Computed values

crystal  space group  case  measured  functional  remark  result
HgAg2SiS2Te2  #39  -  -  r2SCAN meta-GGA  -  hole mass (harmonic mean over directions) 0.269 m_e; median energy of the optical transitions 4.193 eV
SnZrS2Se2  #12  -  -  vdW-DF3-opt2  -  volume 24.4 Å³/atom
SnAg2Cl6  #148  -  -  r²SCAN+D3(BJ)  -  volume 24.0 Å³/atom
BiSnInPd3  #146  -  -  r2SCAN meta-GGA  -  formation energy -0.30 eV/atom
NiBiO3  #74  -  NiBiO3 (P-1): ordered moment 1.76 μB (for Ni, 5 K, neutron powder diffraction)  WC  -  density of states within about 0.2 eV of the Fermi level 0.399 states/eV per atom; spin polarisation near the Fermi level -8.65 %; largest spin moment on one atom 0.395 μB
Hg3STe2  P3m1  -  -  GAM  -  elastic constant C44 9.86 GPa; Poisson's ratio (Hill average) 0.355; longitudinal speed of sound in a polycrystal 2.472 km/s; transverse speed of sound in a polycrystal 1.173 km/s; elastic Debye temperature 119.3 K
Cr2GaC MAX phase  P63/mmc  -3% biaxial strain in the (0001) plane  -  r2SCAN meta-GGA  -  strain normal to the (0001) plane 2.324 %
Mn2Hf2N  #65  -  -  PET-OMat-S (machine-learned potential)  -  lowest optical phonon at the zone centre (negative if imaginary) 106.7 cm⁻¹
Na2SnBr4  Cmmm  -  -  WC  -  electron effective mass 0.57 m_e
Ni3PdCo  #44  uniaxial strain ε = +2.4% along [001]  -  r²SCAN-L  -  density of states within about 0.2 eV of the Fermi level 1.290 states/eV per atom; spin polarisation near the Fermi level -77.06 %; largest spin moment on one atom 1.855 μB
Ca2MnSbO6  C2/m  +2.4% shear strain between [001] and [010]  -  r2SCAN meta-GGA  not the ground state  hole mass (harmonic mean over directions) 1.413 m_e; largest spin moment on one atom 3.416 μB; energy relative to the unstrained cell 1.749 meV/atom; shear stress 1.976 GPa
NiSeTe  P213  -  -  DFT (PBEsol)  -  formation energy -0.27 eV/atom
Hf2NiFeO6  #146  -  -  SCAN+rVV10  -  volume 11.2 Å³/atom
ZrAgScSe4  #74  -  -  PET-OMat-S (machine-learned potential)  -  lowest optical phonon at the zone centre (negative if imaginary) 46.73 cm⁻¹
Cu4NaS4  #164  -  -  AM05  -  density of states within about 0.2 eV of the Fermi level 0.282 states/eV per atom
ordered In0.5Ga0.5As0.25Sb0.75  #166  cell parameters taken from In2Ga2PSb3  -  HSE06 hybrid DFT  doubtful  density of states within about 0.2 eV of the Fermi level 0.409 states/eV per atom
FeCoIn  P3m1  -  -  r2SCAN meta-GGA  -  density of states within about 0.2 eV of the Fermi level 0.769 states/eV per atom; spin polarisation near the Fermi level -54.83 %; largest spin moment on one atom 2.920 μB
Mg14Si5O24  Pbam  +2% biaxial strain in the (001) plane  -  r2SCAN meta-GGA  -  energy relative to the unstrained cell 8.197 meV/atom; mean in-plane stress, positive in tension 6.535 GPa
CuCo2  #140  -  -  DFT (PBEsol)  -  computed band gap 0.00 eV
MgAuAg  I4mm  -  -  MACE-MPA-0 (machine-learned potential)  -  bulk modulus 78 GPa
La4Bi3Te  Cmmm  -  -  rVV10  -  density of states within about 0.4 eV of the Fermi level 0.381 states/eV per atom
Pt3Fe8Pd  #10  -  -  OFR2  -  magnetic moment 1.98 μB/atom
Hf2ZrSn2Se10  P-3m1  -  -  vdW-DF-cx  doubtful: it includes the strain energy of another functional's geometry  formation energy -0.99 eV/atom
ordered Rb0.5Li0.5AgSe  #12  -  -  HSE06 hybrid DFT  -  mean distance from the Li site to its 2 nearest neighbours 2.414 Å
MoNbAs4  #10  [010]–[001] shear strain: +0.75%  -  OFR2  -  computed band gap 0.00 eV
MgAuNb  #194  -  -  r2SCAN meta-GGA  -  volume 17.5 Å³/atom
NaSbSe2  #15  -  NaSbSe2 (Fm-3m): band gap 1.3 eV (298 K, approximate)  DFT (PBEsol)  doubtful: the gap is so narrow that the bands may be crossed or inverted  computed band gap 0.05 eV
ordered Cd0.75Zn0.25S  #166  at a pressure of 4 GPa  -  r2SCAN meta-GGA  -  lattice constant a 3.730 Å; lattice constant c 36.84 Å; density 5.957 g/cm³; mean distance to the nearest neighbour 2.626 Å; shortest distance from Zn to its first shell of neighbours 2.547 Å; longest distance from Zn to its first shell of neighbours 2.547 Å
ordered GeSe0.5Te0.5  #11  [100]–[010] shear strain: +1.12%  -  HSE06@PBE  doubtful: the k-points may have missed a band edge, or a crossing of bands  computed band gap 0.49 eV
OsBa3Sb2O6  #164  -  -  rMS-RPBEl  -  density of states within about 0.4 eV of the Fermi level 0.378 states/eV per atom
In4YLaCa2Si4  #12  -  -  MACE-MPA-0 (machine-learned potential)  -  volume 25.0 Å³/atom
Ir2Ti  #65  -  -  HSEsol  -  computed band gap 0.00 eV